First-principles data

Task: estimate the r²SCAN+U result for CsLi₂MnO₄ (space group R3m, no. 160).
Answer: density 3.45 g/cm³ and energy relative to competing phases 97 meV atom⁻¹

Task: estimate the r²SCAN+U result for BaMo₂O₄ (space group P-1, no. 2).
Answer: magnetic moment 0.0 μ_B/atom

Q: What does DFT-r2SCAN give for half-Heusler HfIrSb (space group F-43m)?
A: The density is 13.13 g/cm³, the energy relative to competing phases is -276 meV atom⁻¹ and the E_coh per atom is 6.40 eV/atom.

Q: What does DFT-r2SCAN give for TlAgSr2O4 (space group Cmmm)?
A: The O-p fraction of N(EF) is 64 %.

Q: What does r²SCAN+rVV10 give for Ba₄OI₆ (space group P6₃mc, no. 186)?
A: The V/N is 39 Å³/atom.
When it is measured, the volume is 38.89 Å³/atom (150 K, diffraction).

Q: What does DFT-PBE give for GdAu2Si2 (space group I4/mmm)?
A: The magnetic moment is 0.0 μ_B/atom.

Task: estimate the r²SCAN+rVV10 result for AgIn₂Te₃I (space group Cm, no. 8).
Answer: density 5.56 g/cm³, energy relative to competing phases 19 meV atom⁻¹ and E_coh per atom 2.88 eV/atom

Q: What does DFT-r2SCAN give for YMgScSe₄ (space group Imma, no. 74)?
A: The r2SCAN electronic dielectric constant is 6.08.

Task: estimate the DFT-r2SCAN result for CaFe₂P₂ (space group I4/mmm, no. 139).
Answer: largest site-resolved magnetic moment 2.21 Bohr magnetons, volume magnetization μ0M 0.00 T, magnitude of the spin polarization at the Fermi level 0.0 % and FM stabilisation energy against the most favourable competing order -62 meV per magnetic atom

Q: What does DFT-r2SCAN give for alpha-LiAlO₂ (space group R-3m, no. 166)?
A: The formation energy per atom is -3.0 eV/atom.
When LiAlO2 (P41212) is measured, the formation enthalpy is -1190 kJ/mol (298 K, Kubaschewski's thermochemical tables).

Q: What does DFT-r2SCAN give for KNaZnO2 (space group C2/c)?
A: The computed band gap is 2.4 eV.

Q: What does G0W0 with spin-orbit coupling give for Sn₂P₂S₆ (space group R-3, no. 148)?
A: The computed band gap is 2.4 eV.